Computed values

L21 Pd₂TiIn was studied in vdW-DF2, where its volume per atom equals 18.2 Å3/atom. Within revPBE, β-GaS (P63/mmc) (remark: it relaxed far from the starting structure) is found to have a static dielectric constant ε_0 of 6.4. As measured, it has a static permittivity of 8.63 (average over crystal directions). Within HSE06+D3, CdIn2S4 (Fd-3m) is found to have a calculated smallest direct gap of 2.62 eV. When it is measured, the smallest direct gap is 2.5 eV (300 K, reflectivity). perovskite BaZrS₃ (No. 62) was studied in HSE06+D3, where its a equals 7.025 angstrom, its unit-cell parameter b equals 9.880 angstrom and its unit-cell parameter c equals 6.905 angstrom. As measured, BaZrS3 (Pnma) has a = 7.053, b = 9.973 Å (orthorhombic distorted perovskite (GdFeO3 type), powder, Pnma setting, X-ray diffraction, on the paper's own axes). Within MS2, Pd(IO₃)₂ (No. 61) is found to have a ΔH_f of -0.35 eV per atom. Within DFT-PBEsol, LiEuPSe₄ (No. 40) is found to have a local spin moment on Eu of 6.73 Bohr magnetons. Within DFT-HSE06, Th3P4-type La₃Te₄ is found to have a ΔH_f of -1.84 eV per atom. Within BEEF-vdW, wurtzite BeO (No. 186) is found to have an elastic constant C33 of 477 GPa, an elastic constant C44 of 141 GPa and an elastic constant C66 of 160 GPa. In experiments on it, the C33 is 491.6 GPa (wurtzite, 298 K, ultrasonic), the C44 is 153 GPa (bromellite) and the C66 is 167 GPa (from X-ray data). chalcopyrite ZnGeAs₂ was studied in DFT-r2SCAN, where its a equals 5.675 angstrom and its unit-cell parameter c equals 11.204 angstrom. Experiment gives ZnGeAs2 (I-42d) a = 5.672, c = 11.153 Å (chalcopyrite, 298 K). Within HSE06+D3, yttrium iron garnet (Y₃Fe₅O₁₂) is found to have a θ_D of 574 K. In the lab, it shows a Debye temperature of 562.4 K (garnet). LuNiSi₃ (No. 65) was studied in MS2, where its sound velocity, longitudinal equals 6.15 km/s, its transverse sound speed c_T equals 3.64 km/s and its θ_D equals 480 K. orthoferrite SmFeO₃ was studied in r2SCAN+D4 (remark: 4f moments left out), where its local spin moment on Fe equals 3.79 Bohr magnetons. In the lab, it shows an ordered moment of 3.692 μB (single crystal, for Fe, single-crystal neutron diffraction at 300 K). rhombohedral B4C (R-3m) was studied in AM05, where its volume per atom equals 7.3 Å3/atom. Within RPBE, inverse spinel MgFe₂O₄ (No. 74) (remark: the same as without the splitting, since it is a metal in RPBE) is found to have a highest Γ-point phonon frequency including LO-TO splitting of 590 cm-1. Within DFT-r2SCAN, osbornite (TiN) (remark: the same as without the splitting, since it is a metal in r²SCAN) is found to have a highest Γ-point phonon frequency including LO-TO splitting of 523 cm-1. layered LiCoO2 (R-3m) was studied in MS2, where its a equals 2.806 angstrom and its unit-cell parameter c equals 13.969 angstrom. Experiment gives it a = 2.815, c = 14.049 Å (layered rhombohedral R-3m, powder, 300 K, hexagonal setting, X-ray diffraction). Within B3LYP, ErFeO3 (Pnma) (remark: 4f moments left out) is found to have a local spin moment on Fe of 3.92 Bohr magnetons. Measurements on it find an ordered moment of 4.62 μB (for Fe, 43 K, neutron powder diffraction). Within PBE+D3, B1 LaTe is found to have an elastic constant C33 of 162 GPa, an elastic constant C44 of 7.3 GPa and an elastic constant C66 of 7.3 GPa. Within LAK, Eu (No. 229) is found to have a local spin moment on Eu of 7.56 Bohr magnetons. When Eu (phase not stated) is measured, the ordered moment is 5.9 μB (for Eu, 4.2 K, neutron diffraction). trirutile CoTa₂O₆ was studied in PBE+D3 (remark: D3 may have made this false), where its ΔH_f equals -2.38 eV per atom. Within DFT-PBEsol, Bi₂I₄O₁₃ (No. 19) is found to have a ΔH_f of -0.67 eV per atom. Within DFT-PBEsol, rutile NiF2 (P42/mnm) is found to have a local spin moment on Ni of 1.56 Bohr magnetons. Measurements on NiF2 (P42/mnm) find an ordered moment of 1.96 μB (rutile with small orthorhombic distortion below TN, single crystal, for Ni, 10 K, high-energy nonresonant magnetic x-ray diffraction). Tl₆SI₄ (No. 128) (geometry optimized at the r²SCAN+rVV10 level) was studied in B3LYP (remark: it relaxed far from the starting structure), where its calculated E_g equals 2.51 eV. Experimentally, it has a band gap of 2.04 eV (direct). Within r2SCAN+D4, PtAs₂ (No. 205) is found to have a G_iso of 101 GPa, an isotropic Young's modulus of 250 GPa, a Poisson's ratio of a randomly oriented polycrystal of 0.235, an elastic constant C11 of 341 GPa, an elastic constant C12 of 65.8 GPa and an elastic constant C13 of 65.8 GPa. orthorhombic CaZrO₃ was studied in rev-vdW-DF2, where its a equals 5.776 angstrom, its unit-cell parameter b equals 8.015 angstrom and its unit-cell parameter c equals 5.576 angstrom. In the lab, it shows a = 4.02 Å (perovskite, on the paper's own axes). Within revTPSS, bcc V is found to have a volume per atom of 13.1 Å3/atom. In the lab, V (Im-3m) shows a volume of 13.82 Å³/atom (diffraction). Within DFT-r2SCAN, β-UO₃ is found to have a cohesive energy of 6.68 eV per atom. B2 TiOs was studied in vdW-DF-cx, where its a equals 3.066 angstrom. As measured, it has a = 3.077 Å (B2). Within r2SCAN+rVV10 with independent particles and HSE06's gap, at 589 nm, BiCu₃O₂(SeO₃)₂Cl (No. 59) (geometry optimized at the r²SCAN+rVV10 level) is found to have a refractive index of 2.06 and a birefringence Δn of 0.0776. corundum-type Cr₂O₃ was studied in DFT (LDA), where its electronic part of the relative permittivity (ε_el) equals 16.1. As measured, it has an electronic permittivity of 6.5 (from n squared). BiO(IO₃) (No. 29) was studied in r2SCAN+D3, where its ΔH_f equals -0.83 eV per atom. Within DFT-HSE06, RuSe2 (Pa-3) (on the r2SCAN structure) is found to have a calculated E_g of 1.27 eV. In the lab, it shows a band gap of 0.9 eV.